{"compound": "La4N2Te3", "space_group": "Pnnm", "method": "PW91", "calculated minimum direct energy gap [eV]": 0.686}
{"compound": "rhombohedral CrMnPt2Cd2", "space_group": "R3m", "method": "GGA-PBE", "remark": "not the ground state", "density of states within about 0.2 eV of the Fermi energy [states/eV per atom]": 0.587, "spin polarization ratio near the Fermi energy [%]": 22.11, "maximum site-projected spin moment [μ_B]": 4.083}
{"compound": "GaAs (gallium monoarsenide)", "system": "isolated sheet", "method": "PET-OMAD-S (machine-learned potential)", "remark": "without LO-TO splitting", "maximum zone-center phonon frequency (no LO-TO splitting) [cm-1]": 312}
{"compound": "rhombohedral lead(II) zirconate", "space_group": "R3m", "experimental value": "PbZrO3 (Pbam): volume 14.27 Å³/atom (100 K, diffraction)", "method": "SevenNet-l3i5 (machine-learned potential)", "volume per atom [Å³/atom]": 15.3}
{"compound": "orthorhombic MnFeCo2Ni4", "space_group": "Pmm2", "system": "+1% [100] uniaxial strain", "method": "MEAM (force field)", "volume per atom [Å³/atom]": 11.3}
{"compound": "TaCu2Al", "space_group": "P4mm", "method": "r²SCAN", "lowest zone-centre optic mode frequency (negative when imaginary) [cm-1]": 126.5}
{"compound": "NiAs-type magnesium telluride", "space_group": "P6_3/mmc", "experimental value": "MgTe (F-43m): band gap 3.6 eV", "method": "GGA-PBE", "calculated minimum direct energy gap [eV]": 1.775}
{"compound": "YGe2TaO6", "space_group": "Fm-3m", "method": "GGA-PBEsol", "calculated band gap Eg [eV]": 1.31}
{"compound": "cubic Zn4SnSiO8", "space_group": "F-43m", "method": "rigid-ion Morse (force field)", "incompressibility [GPa]": 154}
{"compound": "2H-carborundum", "space_group": "P6_3mc", "system": "(0001) plane strained biaxially by +0.75%", "method": "GFN1-xTB (tight binding)", "strain energy per atom [meV atom⁻¹]": 1.923, "avg. in-plane stress (+ = tension) [GPa]": 3.578}
{"compound": "orthorhombic Co4GaGe3", "space_group": "Pmc2_1", "system": "at p = 1.5 GPa", "method": "GGA-PBE", "first-shell Ga bond distance (max.) [Å]": 2.960, "ΔV/V [%]": -1.024}
{"compound": "monoclinic NbWTi2O8", "space_group": "P2/m", "system": "(010) plane strained biaxially by +1%", "method": "GGA-PBEsol", "a-axis lattice constant [Å]": 4.799, "cell length b [Å]": 2.866, "c [Å]": 9.604, "density [g cm⁻³]": 6.294, "average distance from each atom to its closest neighbor [Å]": 1.978, "minimum first-shell distance around O [Å]": 1.949}
{"compound": "infinite-layer CaCoO2", "space_group": "P4/mmm", "method": "WC", "volume per atom [Å³/atom]": 11.3}
{"compound": "β-chromium orthophosphate", "system": "(001) plane strained biaxially by +3%", "method": "GGA-PBEsol", "remark": "not the ground state", "net magnetic moment μ [μ_B/atom]": 0.50}
{"compound": "orthorhombic CsKPdBr4", "space_group": "Pmmm", "method": "DFT-LDA", "ΔHf [eV atom⁻¹]": -1.52}
{"compound": "NiP2SiSe6", "space_group": "C2", "method": "rev-vdW-DF2", "net magnetic moment μ [μ_B/atom]": 0.13}
{"compound": "NaTl-type LiCd", "space_group": "Fd-3m", "method": "DFT-LDA", "volume per atom [Å³/atom]": 16.9}
{"compound": "trigonal TaNb4CN4", "space_group": "P3m1", "method": "PET-OMAD-S (machine-learned potential)", "volume per atom [Å³/atom]": 10.8}
{"compound": "trigonal Sn6S5Se", "space_group": "P-3m1", "system": "at the lattice parameters of Pb6S5Se", "method": "GGA-PBEsol", "incompressibility [GPa]": 42}
{"compound": "orthorhombic TaNbN2", "space_group": "Pmm2", "method": "PET-MAD-S 1.6 (machine-learned potential)", "Voigt–Reuss–Hill shear modulus [GPa]": 214.6, "Young's modulus E in the Hill approximation [GPa]": 510.7, "νH": 0.190, "vL (polycrystal) [km s⁻¹]": 6.965, "vt (polycrystal) [km s⁻¹]": 4.308, "Debye temperature from elastic constants [K]": 639.1}
{"compound": "tetragonal PbAl2HfO6", "space_group": "P4/mmm", "system": "at p = 6 GPa", "method": "RPBE", "calculated band gap Eg [eV]": 2.26}
{"compound": "cubic Ru7Pt", "space_group": "Im-3m", "method": "GGA-PBE", "spin polarization ratio near the Fermi energy [%]": 3.67, "maximum site-projected spin moment [μ_B]": 0.827}
{"compound": "ScAlN2", "space_group": "P3m1", "method": "DFT-LDA", "volume per atom [Å³/atom]": 12.0}
{"compound": "GeSi11", "space_group": "C2", "method": "r²SCAN", "ΔHf [eV atom⁻¹]": 0.00}